DFT results

ordered Mg₀.₇₅Zn₀.₂₅O in #12 by PBEsol → shortest distance from Zn to another atom 2.134 Å
LuTaO₄ (lutetium tantalate) in #115, external pressure of 15 GPa by PET-OMAD-S+D3(BJ) (machine-learned potential) (remark: doubtful) → volume 10.0 Å³ per atom [experiment: LuTaO4 (P2/c) at ambient pressure: volume 11.92 Å³/atom (diffraction)]
Hf₃S₄Se₂, isolated sheet, in-plane εxx = εyy = -0.75% by PBEsol → ionization potential 5.90 eV
NaTl (sodium thallide) in #227 by PBE (remark: without LO-TO splitting) → top optical phonon 141 cm⁻¹